NiCl2 (space group P63mc), sheet, 1 layer by MS2 -> net magnetization 0.7 μB/atom
Ba₂RhNi (space group R3m) by r²SCAN+rVV10 -> net magnetization 0.2 μB/atom
Ta₂Nb₂VN₅ (space group P6̄m2), neutral N self-interstitial (Nᵢ), 40-atom cell, from the pure elements by AM05 (remark: doubtful: it includes the strain energy of another functional's geometry) -> defect formation energy 3.4 eV
CdHgZnS3 (space group P21) by HISS -> calculated direct band gap 2.307 eV
NaLiCuAs (space group Ama2) by DFT (r2SCAN) -> bulk modulus 38 GPa
LuCuO3 (space group Pnma), S substituting for O (next to 2 Cu), 1 in 24 by hybrid DFT (HSE06) -> calculated widest band gap in the vicinity of the Fermi level 1.308 eV, calculated E_LUMO − E_HOMO 1.308 eV
Ba₂CaB₂S₆ (space group C2/m) by SevenNet-l3i5 (machine-learned potential) -> GH 14.07 GPa, aggregate Young's modulus Y (VRH) 37.05 GPa, isotropic Poisson ratio (VRH) 0.316, polycrystalline longitudinal elastic wave velocity vl 4.029 km s⁻¹, polycrystalline transverse sound velocity 2.090 km s⁻¹, Debye temperature ΘD from the average sound velocity 238.9 K
Au₄Ag₃ (space group Immm) by PET-OMAD-S (machine-learned potential) -> bulk modulus 137 GPa
Ir₂Pt (space group P3̄m1) by r²SCAN+SOC -> calculated bandgap energy 0.0 eV
Mg₃Y₂Cu (space group R3̄m), Y-site Lu (Lu_Y), 1 in 8 by DFT (r2SCAN) -> substitutional energy 0.1 eV
NbW₃S₆Se₂ (space group P6̄m2), neutral missing W atom (v_W) (site 2 of 2), 36-atom cell by hybrid DFT (HSE06) -> D(E) averaged from about 0.4 eV below to about 0.4 eV above EF 0.193 states/eV per atom
In₄AlN₂As₃ (space group R3m) by BEEF-vdW (remark: doubtful: it includes the strain energy of another functional's geometry) -> E_form 0.0 eV/atom
LaPd4ZnAl2 (space group R-3m), neutral La-on-Al antisite, 32-atom cell by DFT (r2SCAN) -> D(E) averaged from about 0.4 eV below to about 0.4 eV above EF 0.428 states/eV per atom
KRb3Cl8F4 (space group I4/mmm) by DFT (r2SCAN) -> E_form -1.5 eV/atom
sodium cyanamide(010) slab (space group C2/m), 4.9 Å film by N12 (remark: doubtful: it includes the strain energy of another functional's geometry) -> surface energy γ 0.3 J m⁻²
PdAu₁₄In (space group Amm2), neutral missing Au atom (v_Au) (site 1 of 7), 32-atom cell by hybrid DFT (HSE06) -> D(E) averaged from about 0.4 eV below to about 0.4 eV above EF 0.225 states/eV per atom
Fe₃Co₂NiGe₃ (space group Amm2) by r²SCAN+rVV10 -> E_form 0.0 eV/atom
Al₄AsP₃ (space group Pm3̄m) by DFT (LDA) (remark: doubtful) -> D(E) averaged from about 0.4 eV below to about 0.4 eV above EF 0.359 states/eV per atom
Ca₅Mg(110) slab (space group P4/mmm), 8.4 Å film by rMS-RPBEl -> D(E) averaged from about 0.2 eV below to about 0.2 eV above EF 0.988 states/eV per atom
Mg₃RhPd₂Ga₃ (space group P6̄2m), Mg-site In (In_Mg), 1 in 9 by hybrid DFT (HSE06) -> substitutional energy 0.3 eV
V₄HfTiO₁₀ (space group Amm2), O-site S (S_O) (next to 1 Hf and 2 V), 1 in 30 by DFT (PBEsol) -> D(E) averaged from about 0.4 eV below to about 0.4 eV above EF 0.581 states/eV per atom, DOS spin polarization near EF 94.33 %, total spin moment ms of the cell 24 μ_B, largest local spin magnetic moment μ_spin 1.541 μ_B
ZnSi₃O₇ (space group Cc), neutral Zn self-interstitial (Znᵢ), 44-atom cell by DFT (r2SCAN) -> largest displacement of a host atom 1.617 Å
Ce₂O₂S (space group P3̄m1) by TM -> D(E) averaged from about 0.2 eV below to about 0.2 eV above EF 1.563 states/eV per atom, DOS spin polarization near EF 93.14 %, largest local spin magnetic moment μ_spin 0.868 μ_B
BaH₅O₃Br (space group P4/nmm) by PBEsol+D3 -> calculated widest band gap in the vicinity of the Fermi level 4.878 eV, calculated E_LUMO − E_HOMO 4.878 eV
Pt₆Ni₂Al, thin (001)-oriented layer, about 8 Å thick (on the ordered crystal's own axes), with Ir for the outermost Pt by hybrid DFT (HSE06) (remark: doubtful) -> net magnetization 0.6 μB/atom
NpOSe (space group P4/nmm) by PBEsol+U -> largest local spin magnetic moment μ_spin 2.897 μ_B
TaNbCN (space group P3m1), Ta-site Sb (Sb_Ta) (next to 6 C), 1 in 12 by DFT (r2SCAN) -> substitutional energy 7.5 eV
L12 VPt₃, vanadium-site Ge (Ge_V), 1 in 8 by DFT (PBEsol) (remark: doubtful) -> total spin moment ms of the cell 8.521 μ_B
BFN (space group Fm3̄m) by CHGNet 0.3.0 (machine-learned potential) (remark: not the ground state) -> GH 54.17 GPa, aggregate Young's modulus Y (VRH) 142.7 GPa, elastic constant C11 181.7 GPa, elastic constant C12 103.8 GPa, elastic constant C44 67.61 GPa, isotropic Poisson ratio (VRH) 0.317
M-yttrium tantalate, O-site H (H_O) (3-fold site), 1 in 16 by hybrid DFT (HSE06) -> a 6.891 Å, unit cell dimension b 10.92 Å, lattice parameter c 5.060 Å, mean distance between the dopant and the closest atom 1.889 Å, relative change in mean atomic volume -0.383 %
Fe2Co3Ni2 (space group R3m) by DFT (PBEsol) -> D(E) averaged from about 0.2 eV below to about 0.2 eV above EF 1.079 states/eV per atom, DOS spin polarization near EF -53.37 %, largest local spin magnetic moment μ_spin 2.408 μ_B
9R-barium ruthenate by SevenNet-0 (machine-learned potential) -> average volume per atom 14 Å³ per atom; vs experiment: volume = 13.78 Å³/atom (diffraction)